DFT results

According to DFT-PBEsol, double perovskite WCoBa2O6 has a unit-cell edge length a of 8.033 angstrom, a mass density of 7.859 g/cc and an average nearest-neighbor distance ⟨dNN⟩ of 2.133 angstrom. In experiments on it, a = 8.108 Å (diffraction). At the DFT-PBEsol level, AlNO4 (P3121) (+4.5% shear strain between [0001] and [1-100]) shows a strain-induced change in total energy of 2.479 meV/atom and a shear component of the stress tensor of 1.778 GPa. At the DFT (LDA) level, As3Sb (Pm) (under an applied pressure of 1 GPa) (remark: without LO-TO splitting) shows a highest-frequency Γ mode without LO–TO splitting of 216 cm^-1. At the DFT-PBEsol level, Sc2YLaO6 (Cm) (+1.5% strain applied along the [100] axis) shows a strain-induced change in total energy of 1.017 meV/atom and an applied uniaxial stress (σ > 0 for tension) of 1.854 GPa.